Simulation summary

N12 gives Sr2Ag3Al (Cm, #8) a volume of 24.8 A^3/atom. r²SCAN+D3(BJ) gives orthorhombic copper germanate (Pmma, #51) (remark: not the ground state) a D_calc of 5.212 g/cm^3 and an average distance from each atom to its closest neighbor of 1.788 Å. When it is measured, the density is 5.1 g/cm³ (300 K). rMS-RPBEl gives titanium diselenide (Pbcn, #60) (ε_biax = -0.8% in the (001) plane) a volume of 22.1 A^3/atom. In the lab, unstrained TiSe2 (P-3m1) shows a volume of 21.60 Å³/atom (diffraction). DFT (PBEsol) gives SrNa2SiS3Se (Cm) a bulk modulus K of 28 GPa. HSE06 hybrid DFT predicts that Heusler FeCo2Ge (Fm-3m, #225) (uniaxial [111] strain of +1.6%) has a magnetization M of 1.50 μB per atom. In the lab, unstrained FeCo2Ge (full-Heusler, Fm-3m) shows a saturation moment per atom of 1.385 μB. r²SCAN+rVV10 predicts that Lu2S2BrI (Pmm2, #25) has a hole conductivity effective mass (directional harmonic mean) of 0.526 m₀. r2SCAN meta-GGA predicts that AuMgBi (P3m1, #156) has a min. optical phonon freq. at Γ (imag. as negative) of 50.97 1/cm. DFT-LDA predicts that Mg2ZnTe3 (P-3m1, #164) (remark: doubtful: it includes the strain energy of another functional's geometry) has a formation energy per atom of -0.57 eV/atom. HSE06 hybrid DFT gives Mg2BeCdS4 (R3m, #160) a calculated minimum direct band gap of 3.257 eV. DFT (PBEsol) gives KCd2GaSe4 (I-4, #82) (remark: doubtful) an average high-frequency dielectric constant of 6.923 and an isotropically averaged refractive index n(λ → ∞) of 2.631. r2SCAN meta-GGA gives Cd2Hg2ZnSTe4 (Cm, #8) a formation energy per atom of -0.43 eV/atom. r2SCAN meta-GGA predicts that ordered TaAs0.75P1.25 (P1, #1) has a D_calc of 9.118 g/cm^3, an average distance from each atom to its closest neighbor of 2.503 Å, a unit cell dimension a of 4.823 Å, a b-axis length of 6.677 Å, a c of 6.902 Å and an avg. distance from As to its 5 NNs of 2.636 Å. HSEsol gives chromium diarsenide (C2/m, #12) (uniaxial [001] strain of +1.5%) a D(E) averaged from about 0.2 eV below to about 0.2 eV above E_F of 0.111 states/eV per atom, an energy difference ΔE with respect to the unstrained lattice of 2.946 meV per atom and a longitudinal stress in uniaxial tension (+) or compression (−) of 4.324 GPa. LC-ωPBE gives Rb2VF4 (I4/mmm, #139) (ε_biax = +0.5% in the (001) plane) a largest atomic spin magnetic moment of 2.444 Bohr magnetons, an energy difference ΔE with respect to the unstrained lattice of 0.295 meV per atom and a mean in-plane stress σ_∥ (positive = tensile) of 0.531 GPa. BEEF-vdW gives HgGeS (P3m1, #156) ((0001) plane strained biaxially by +2.4%, remaining dimensions unchanged) an energy difference ΔE with respect to the unstrained lattice of 4.678 meV per atom and a mean in-plane stress σ_∥ (positive = tensile) of 1.082 GPa. r2SCAN meta-GGA predicts that RbMgAs (P4/nmm, #129) has an electron effective mass m* of 0.16 m₀. r2SCAN meta-GGA predicts that wurtzite gallium antimonide has a volume of 28.8 A^3/atom. SevenNet-l3i5 (machine-learned potential) gives ScNi6P4 (P-6m2) a C44 of 43.07 GPa, a Voigt-Reuss-Hill Poisson ratio ν_VRH of 0.383, a v_L (polycrystal) of 6.173 km/s, a shear sound speed (polycrystalline) of 2.689 km/s and a θ_D from elastic constants of 394.6 K. MACE-MPA-0 (machine-learned potential) predicts that YAgOSe (R-3m) (remark: without LO-TO splitting) has a maximum zone-center phonon frequency (no LO-TO splitting) of 446 1/cm. r2SCAN meta-GGA predicts that Pb6SnSe7 (R-3m, #166) has a calculated minimum direct band gap of 0.476 eV. OFR2 predicts that YPd2Al (P63/mmc) (+1.12% shear strain between [11-20] and [1-100]) has a calculated bandgap of 0.00 eV. r²SCAN+SOC predicts that Na2HgGeSe4 (I-42m, #121) has a volume of 24.6 A^3/atom. r²SCAN+D4 gives MgZnCuInS4 (I-4, #82) ([001], [110] shear strain component = +6.75%) (remark: doubtful) an average high-frequency dielectric constant of 6.012 and an isotropically averaged refractive index n(λ → ∞) of 2.452. HSE06+D3(BJ) predicts that Hf4TiS6Se4 (P3m1, #156) (uniaxial [1-100] strain of +1%) has a calculated bandgap of 0.86 eV. PET-OMat-S (machine-learned potential) gives HfAuCuIn (F-43m, #216) a volume of 18.1 A^3/atom. WC predicts that TaAu (Cmme, #67) (under 20 GPa pressure) has a D(E) averaged from about 0.2 eV below to about 0.2 eV above E_F of 0.643 states/eV per atom and an average Fermi velocity of 5.183 10⁵ m/s. r2SCAN meta-GGA gives Hg4Bi7Sb (P3m1, #156) a D(E) averaged from about 0.4 eV below to about 0.4 eV above E_F of 0.270 states/eV per atom, a highest phonon frequency at q = 0 for the cell used in the calculation of 122.6 1/cm and an energy of mixing ΔE_mix (reference states: HgSb2 and HgBi2, both in space group P-3m1) of -0.024 meV per atom. r2SCAN meta-GGA gives Pb2GaNbO6 (I4/m, #87) a formation energy per atom of -2.05 eV/atom. HSE06 hybrid DFT gives Ti2ZnPb (P4/mmm) a D(E) averaged from about 0.2 eV below to about 0.2 eV above E_F of 0.472 states/eV per atom, an average Fermi velocity of 5.527 10⁵ m/s, a G_VRH of 67.38 GPa, an E_VRH of 167.5 GPa, a C11 of 170.7 GPa and a C12 of 80.66 GPa. r2SCAN meta-GGA gives Na2CdSnSeS3 (P1) a hole conductivity effective mass (directional harmonic mean) of 0.707 m₀, a highest phonon frequency at q = 0 for the cell used in the calculation of 344.9 1/cm and an energy of mixing ΔE_mix (reference states: Na2CdSnS4 and Na2CdSnSe4, both in space group I-4) of 1.028 meV per atom. MS-PBEl predicts that Sc8Zr2MgZn (I4/mmm, #139) has a D(E) averaged from about 0.4 eV below to about 0.4 eV above E_F of 1.274 states/eV per atom. PET-OMat-S+D3(BJ) (machine-learned potential) predicts that ordered ZnS0.8Te0.2 (I-4, #82) has a volume of 21.0 A^3/atom.